Computed values

When the (110) surface of B2 CoFe [Pm-3m] (10.0 Å film) is calculated with PBEsol, the workfunction is 4.93 eV.

When Cl_Te (next to 2 Bi and 1 Sb) in a sheet of BiSbTe3 (1 in 12) is calculated with PBE (remark: doubtful), the workfunction is 4.51 eV.

Measurements on the (110) surface of Mo (Im-3m) find a work function of 4.95 eV ((110) face). When the (110) surface of body-centered cubic Mo (15.6 Å film) is calculated with PW91, the workfunction is 4.57 eV.

We ran LDA on the (001) surface of monoclinic Ni3Sn4 [No. 12] (5.0 Å film) and found that its workfunction is 4.61 eV.

When the (110) surface of tetragonal AlCu [No. 123] (3.9 Å film) is calculated with PBEsol, the workfunction is 4.49 eV.

We ran WC on the (10-10) surface of trigonal HfZr2N3 [No. 164] (11.1 Å film) and found that its workfunction is 3.38 eV.

When the (10-10) surface of NiAs-type CrTe [No. 194] (14.0 Å film) is calculated with PBEsol, the workfunction is 4.53 eV.

When the (100) surface of monoclinic MoReNi4 [No. 12] (15.3 Å film) is calculated with PBE, the workfunction is 5.10 eV.

When the (110) surface of orthorhombic ordered Mg0.5Cd0.5 [No. 51] (4.1 Å film) is calculated with PBEsol, the workfunction is 3.67 eV.

We ran PBE on the (010) surface of orthorhombic ZrP2 [No. 62] (3.5 Å film) and found that its workfunction is 4.20 eV.

When a freestanding sheet of monoclinic NbMoS4 [No. 8] (1 layer) is calculated with r²SCAN, the workfunction is 6.19 eV.

Experiment gives HfN (Fm-3m) a work function of 3.7 eV. When the (001) surface of rock-salt HfN [Fm-3m] (6.8 Å film) is calculated with PBE, the workfunction is 2.31 eV.

Experimentally, VO2 (P21/c) has a work function of 4.81 eV. We ran RPBE on the (001) surface of tetragonal rutile VO2 (5.7 Å film) and found that its workfunction is 4.75 eV.

When the (100) surface of Ti5NbN6 [C2/m] (9.0 Å film) is calculated with r²SCAN, the workfunction is 3.14 eV.

In experiments on the (111) surface of Cu (Fm-3m), the work function is 4.76 eV ((111) face, photoelectric). When the (111) surface of cubic Cu [No. 225] (4.1 Å film) is calculated with PBE+D3, the workfunction is 4.74 eV.

When As substituting for Te in a sheet of MoTe2 (12.5% As) is calculated with PBEsol (remark: doubtful), the workfunction is 4.80 eV.

We ran PBE on a (010) surface slab of CoCuSi2 (about 11 Å thick (on the ordered crystal's own axes), with Au for the outermost Cu) and found that its workfunction is 4.32 eV.

We ran LDA on the (100) surface of orthorhombic LiIr3 [No. 44] (8.0 Å film) and found that its workfunction is 4.78 eV.

When Ge substituting for Ga in a sheet of InGaTe2 (25% Ge) is calculated with r²SCAN (remark: doubtful), the workfunction is 4.31 eV.

When the (100) surface of orthorhombic TaVNbWO8 [No. 44] (10.0 Å film) is calculated with PBEsol, the workfunction is 4.00 eV.

When the (110) surface of TiVSi4 [F222] (6.1 Å film) is calculated with PBE, the workfunction is 4.19 eV.

Experiment gives the (001) surface of Ta (Im-3m) a work function of 4.15 eV (single crystal, (001) face). We ran PBEsol on the (001) surface of cubic Ta [No. 229] (8.2 Å film) and found that its workfunction is 3.88 eV.

We ran PBEsol on the (001) surface of orthorhombic PtCu4 [No. 71] (19.5 Å film) and found that its workfunction is 4.54 eV.

We ran LDA on the (001) surface of monoclinic ordered PdGe0.5Si0.5 [No. 11] (18.9 Å film) and found that its workfunction is 4.74 eV.

When the (10-10) surface of trigonal ordered Ta0.5Nb0.5C [No. 164] (16.2 Å film) is calculated with PBE, the workfunction is 4.71 eV.

We ran LDA on a freestanding sheet of monoclinic HfSnS2Se2 [No. 8] (2 layers) and found that its workfunction is 6.07 eV.

When a freestanding sheet of HfGe3Se6S2 is calculated with PBE, the workfunction is 5.81 eV.

We ran PBE on the (10-10) surface of HfTi2C3 [P-3m1] (10.9 Å film) and found that its workfunction is 3.97 eV.

When the (010) surface of monoclinic RhSi [No. 14] (4.6 Å film) is calculated with PBE, the workfunction is 4.76 eV.

When the (100) surface of orthorhombic PtNiGe [No. 59] (7.0 Å film) is calculated with r²SCAN, the workfunction is 4.85 eV.

We ran PBEsol on the (100) surface of Ru2CoAl3 [Cmmm] (6.2 Å film) and found that its workfunction is 4.82 eV.

When the (100) surface of orthorhombic ZrNiSi2 [No. 31] (3.9 Å film) is calculated with PBEsol, the workfunction is 4.37 eV.